DFT results

In the lab, PdH (Fm-3m) shows a bulk modulus of 147 GPa (X-ray diffraction to 100 GPa). r²SCAN0 predicts that PdH [Fm-3m, cubic] has a bulk modulus of 195 GPa.

PBE+D3 gives perovskite RbMnF3 [Pm-3m, cubic] a formation energy of -2.59 eV per atom.

Experiment gives CdGa2S4 (I-4) a = 5.536, c = 10.16 Å (defect chalcopyrite, powder, 300 K, X-ray diffraction). DFT-PBE gives defect chalcopyrite CdGa2S4 [I-4, tetragonal] a lattice constant a of 5.644 Å and a lattice constant c of 10.367 Å.

As measured, CuGaSe2 (I-42d) has a formation enthalpy of -316.6 kJ/mol. HSEsol predicts that chalcopyrite CuGaSe2 [I-42d] has a formation energy of -0.64 eV per atom.

vdW-DF2 gives KSbSe2 [P-1, triclinic] a formation energy of -0.77 eV per atom.

B3LYP predicts that Heusler Rh2MnGe has a spin moment of Rh of 0.51 μB and a spin moment of Mn of 4.06 μB.

BLYP gives spinel CuRh2S4 [Fd-3m, cubic] a longitudinal speed of sound of 5.13 km/s, a transverse speed of sound of 2.57 km/s and a Debye temperature of 326 K.

optB88-vdW predicts that cubic Laves phase LaPt2 has a magnetic moment of 0.00 μB per atom.

B3LYP gives BaDy2CuO5 [Pnma] (remark: 4f moments left out) a spin moment of Cu of 0.67 μB.

PBE0 gives ReB4 [P63/mmc, hexagonal] a volume of 7.9 Å³ per atom.

In the lab, CeVO4 (I41/amd) shows a = 7.399, c = 6.496 Å (zircon). DFT-PBEsol gives tetragonal CeVO4 [I41/amd, tetragonal] a lattice constant a of 7.265 Å and a lattice constant c of 6.395 Å.

In experiments on NbN (phase not stated), the formation enthalpy is -237.42 kJ/mol (298 K). DFT-PBEsol gives rock salt NbN a formation energy of -1.18 eV per atom.